Formula	Space group	System	Functional	Remark	Atomic volume [Å³ per atom]	experiment
ordered Ga0.5Al1.5O3	Cm	under biaxial strain of -1.5% in the (001) plane	PET-MAD-S 1.6 (machine-learned potential)	-	9	-
CuPt-ordered In0.5Ga0.5Sb	-	-	DFT (PBE)	-	33	-
Ga2Al2PAs3	P-4m2	+1% biaxial strain in the (001) plane	GFN1-xTB (tight binding)	-	23	-
ordered Mg0.5Zn0.5O	P3m1	under uniaxial strain of +3% in the [11-20] direction	rigid-ion Morse (force field)	-	12	-
C14 Laves phase Fe2Ti	-	-	DFT-LDA	doubtful	12	volume = 13.00 Å³/atom (diffraction)
As	Pm-3m	-	MACE-MPA-0 (machine-learned potential)	-	20	As (R-3m): volume = 21.33 Å³/atom (78 K, diffraction)
β-Si3N4	P63/m	started as P63/m	DFT (PBEsol)	-	10	volume = 10.39 Å³/atom (150 K, diffraction)
rock-salt AgCl	Fm-3m	-	r2SCAN+D3(BJ)	-	21	volume = 21.33 Å³/atom (diffraction)
ordered Cd0.25Zn0.75O	Pm	under biaxial strain of -1.5% in the (001) plane	PET-MAD-S 1.6 (machine-learned potential)	-	13	-
Cu2LaMn	P4/mmm	-	DFT (PBEsol)	not the ground state	17	-
LaLuAl2O6	I-42m	+3% biaxial strain in the (001) plane	DFT (PBE)	-	11	-
Al2As2GaP	P3m1	under uniaxial strain of +1.5% in the [0001] direction	PET-MAD-S 1.6 (machine-learned potential)	-	22	-
TiTa5Al2C4	P3m1	-	PET-MAD-S 1.6 (machine-learned potential)	-	13	-
NiPd	Pm-3m	-	DFT-LDA	doubtful	12	-
Ag4Mg3Sc	Im-3m	-	DFT (PBE)	-	19	-
WSi2	P6/mmm	-	PET-OMAD-S (machine-learned potential)	-	14	WSi2 (I4/mmm): volume = 13.48 Å³/atom (diffraction)